Sn2TiSiO8 in Cmm2
functional: r²SCAN
calculated band gap: 2.42 eV

chromium(VI) oxide in Ama2, No. 40, -0.75% uniaxial strain along [001]
functional: PBE+D3(BJ)
calculated band gap: 1.93 eV
experiment: unstrained CrO3 (Ama2): optical gap = 2.0 eV

PdIrGe in P63/mmc, No. 194
functional: PW91
calculated band gap: 0.00 eV

Ba2TiPbO6 in P4/mmm, No. 123
functional: GGA-PBEsol
remark: doubtful: the gap is so narrow that the bands may be crossed or inverted
calculated band gap: 0.12 eV

TiGeO4 in Cmmm, -1% biaxial strain in the (100) plane
functional: B3LYP
calculated band gap: 3.11 eV

cubic STO, on the lattice of BaTiO3
functional: HSEsol
calculated band gap: 3.07 eV
experiment: unstrained SrTiO3 (Pm-3m): band gap = 3.2 eV (powder, photoelectrochemical photocurrent spectrum)

In4P3As in Amm2, -1% uniaxial strain along [001]
functional: PBEsol+D3
calculated band gap: 0.23 eV

Janus SnSSe in P3m1
functional: DFT-LDA
calculated band gap: 0.58 eV
experiment: SnSSe (alloy, P-3m1): band gap = 1.59 eV (nanostructure, diffuse reflectance)

arsenic, atomically thin sheet, -1% biaxial strain in its plane
functional: GGA-PBEsol
calculated band gap: 0.00 eV

WMo3Te8 in Imm2, No. 44, at 4.5 GPa
functional: HSEsol
calculated band gap: 0.90 eV

beta-tridymite silicon dioxide in P63/mmc, No. 194
functional: HSE
calculated band gap: 7.11 eV
experiment: SiO2 (phase not stated): band gap = 9.0 eV (300 K)

Au3TaSe3S in R3m
functional: RPBE
calculated band gap: 0.51 eV

hexagonal gallium(III) nitride
functional: WC
calculated band gap: 1.87 eV
experiment: band gap = 3.5 eV (bulk)

TiSnSi2O8 in P3
functional: GW (G0W0 from PBE)
calculated band gap: 6.43 eV

PdCuAuSn in Pmm2
functional: RPBE
calculated band gap: 0.00 eV

TaWSe2Te2 in P-6m2, No. 187, at 2 GPa
functional: DFT-LDA
calculated band gap: 0.00 eV

ilmenite (TiFeO3), +2% biaxial strain in the (0001) plane
functional: GGA-PBE
calculated band gap: 0.00 eV

Ti4HfCN4 in R3m, No. 160
functional: DFT-LDA
calculated band gap: 0.00 eV

Y2HfTiO7 in Cm, No. 8
functional: GGA-PBE
calculated band gap: 4.30 eV

PtSn2S6 in P-3m1, No. 164
functional: GGA-PBEsol
calculated band gap: 0.49 eV

RbO3I in R3m, No. 160
functional: HSE06@PBE
calculated band gap: 3.85 eV
experiment: band gap = 4.0 eV (powder)

Ba2SnRuO6 in P4/mmm
functional: HSE
calculated band gap: 0.00 eV

BAl3N4 in P3m1, No. 156
functional: GGA-PBE
calculated band gap: 4.20 eV

cubic perovskite BZO, at 1.5 GPa
functional: HSE03
calculated band gap: 4.46 eV
experiment: BaZrO3 (cubic perovskite, Pm-3m) at ambient pressure: band gap = 5.3 eV

silicon carbide in P3m1, No. 156, at 1.5 GPa
functional: RPBE
calculated band gap: 1.77 eV
experiment: SiC (4H, P63mc) at ambient pressure: band gap = 3.3 eV (approximate)

vanadium disulfide, atomically thin sheet, +0.75% uniaxial strain in its plane, at right angles to a shortest lattice vector
functional: r²SCAN
calculated band gap: 0.00 eV

ScTe3, atomically thin sheet
functional: HSE
calculated band gap: 0.00 eV

gallium(II) selenide in P-6m2, No. 187, +2.4% uniaxial strain along [11-20], other dimensions held
functional: DFT-LDA
calculated band gap: 0.35 eV
experiment: unstrained GaSe (2H epsilon layered hexagonal, P-6m2): band gap = 1.96 eV (300 K, photoconductivity spectroscopy)

K2HfCl6 in Fm-3m
functional: GGA-PBE
calculated band gap: 4.10 eV

La2O3 in P-3m1
functional: DFT-LDA
calculated band gap: 3.73 eV
experiment: band gap = 5.4 eV

NbW2CN2 in C2, No. 5
functional: GGA-PBEsol
calculated band gap: 0.00 eV

Sc2InGaO6 in R3
functional: GGA-PBEsol
calculated band gap: 3.23 eV